Simulation summary

HfMoC (space group No. 157) / PET-MAD-S 1.6 (machine-learned potential) / elastic constant C44: 110.9 GPa
GaIn₆P₇ (space group No. 160) / MACE-MPA-0 (machine-learned potential) / elastic constant C44: 25.88 GPa
wurtzite cadmium sulfide / SevenNet-l3i5+D3(BJ) (machine-learned potential) / elastic constant C44: 10.77 GPa / Hill-averaged Poisson ratio: 0.399 / polycrystalline longitudinal sound velocity: 3.981 km s⁻¹ / S-wave velocity of the polycrystalline material: 1.633 km s⁻¹ / Debye temperature from elastic constants: 187.5 K; vs lab value: C44 = 14.89 GPa (quoted from Bolef et al.), Poisson's ratio = 0.364 (isotropic average of measured elastic constants), longitudinal speed of sound = 4.5 km/s (single crystal, 300 K, piezoelectrically active mode), transverse speed of sound = 1.84 km/s (wurtzite), Debye temperature = 216 K (calorimetric, low-temperature limit, T = 0; Mn impurity present)
ordered Sn₀.₃₇₅Si₀.₆₂₅ (space group No. 160) / MACE-MPA-0 (machine-learned potential) / elastic constant C44: 23.01 GPa / Hill-averaged Poisson ratio: 0.339 / theoretical Vickers hardness (Hv, empirical model): 3.870 GPa / polycrystalline longitudinal sound velocity: 5.120 km s⁻¹ / S-wave velocity of the polycrystalline material: 2.527 km s⁻¹ / Debye temperature from elastic constants: 286.3 K
CGeSi14 (space group P-42m) / PET-MAD-S 1.6 (machine-learned potential) / elastic constant C44: 77.25 GPa
Ba2NbSnO6 (space group P4/mmm) / SevenNet-l3i5 (machine-learned potential) / elastic constant C44: 71.03 GPa / Hill-averaged Poisson ratio: 0.254 / polycrystalline longitudinal sound velocity: 6.016 km s⁻¹ / S-wave velocity of the polycrystalline material: 3.457 km s⁻¹ / Debye temperature from elastic constants: 466.7 K
In₂ScAlO₆ (space group No. 187) / MACE-MPA-0 (machine-learned potential) / elastic constant C44: 81.12 GPa / Hill-averaged Poisson ratio: 0.311 / polycrystalline longitudinal sound velocity: 6.835 km s⁻¹ / S-wave velocity of the polycrystalline material: 3.578 km s⁻¹ / Debye temperature from elastic constants: 516.6 K
Hf₆ReGa₂ (space group No. 189) / PET-OMat-S (machine-learned potential) / elastic constant C44: 69.39 GPa / Hill-averaged Poisson ratio: 0.345 / polycrystalline longitudinal sound velocity: 3.606 km s⁻¹ / S-wave velocity of the polycrystalline material: 1.754 km s⁻¹ / Debye temperature from elastic constants: 215.9 K
Pb₃Ag₃AsP₂ (space group No. 174) / PET-OMAD-S (machine-learned potential) / elastic constant C44: 29.49 GPa
BiAuPdSn (space group No. 156) / PET-MAD-S 1.6 (machine-learned potential) / elastic constant C44: 16.70 GPa / Hill-averaged Poisson ratio: 0.415 / polycrystalline longitudinal sound velocity: 2.894 km s⁻¹ / S-wave velocity of the polycrystalline material: 1.105 km s⁻¹ / Debye temperature from elastic constants: 131.3 K
ordered Al₀.₂Sc₀.₈N (space group No. 87) / PET-OMat-S (machine-learned potential) / elastic constant C44: 165.0 GPa / Hill-averaged Poisson ratio: 0.206 / polycrystalline longitudinal sound velocity: 9.733 km s⁻¹ / S-wave velocity of the polycrystalline material: 5.921 km s⁻¹ / Debye temperature from elastic constants: 875.7 K
InAlSb2 (space group R3m) / PET-OMat-S (machine-learned potential) / elastic constant C44: 19.01 GPa / Hill-averaged Poisson ratio: 0.287 / theoretical Vickers hardness (Hv, empirical model): 3.259 GPa / polycrystalline longitudinal sound velocity: 3.873 km s⁻¹ / S-wave velocity of the polycrystalline material: 2.118 km s⁻¹ / Debye temperature from elastic constants: 218.7 K
NbN (niobium nitride) (space group No. 109) / PET-OMAD-S (machine-learned potential) / elastic constant C44: 167.9 GPa / Hill-averaged Poisson ratio: 0.241 / polycrystalline longitudinal sound velocity: 8.057 km s⁻¹ / S-wave velocity of the polycrystalline material: 4.706 km s⁻¹ / Debye temperature from elastic constants: 705.6 K; vs lab value: NbN (hexagonal epsilon-NbN, P63/mmc): Poisson's ratio = 0.272 (ceramic, 300 K, ultrasonic interferometry), longitudinal speed of sound = 8.77 km/s (ceramic, 300 K, ultrasonic interferometry), transverse speed of sound = 4.91 km/s (ceramic, 300 K, ultrasonic interferometry), Debye temperature = 738 K (ceramic, 300 K, from elastic constants, ultrasonic interferometry)
TiWAl₁₀ (space group No. 149) / MACE-MPA-0 (machine-learned potential) / elastic constant C44: 70.00 GPa / Hill-averaged Poisson ratio: 0.278 / polycrystalline longitudinal sound velocity: 6.971 km s⁻¹ / S-wave velocity of the polycrystalline material: 3.869 km s⁻¹ / Debye temperature from elastic constants: 515.5 K
MnFeSb (space group No. 129) / PET-OMat-S (machine-learned potential) / elastic constant C44: 23.37 GPa / highest zone-center phonon frequency of the computed cell: 252.0 1/cm
Pb₃CGe₂ (space group No. 119) / PET-OMat-S (machine-learned potential) / elastic constant C44: 27.68 GPa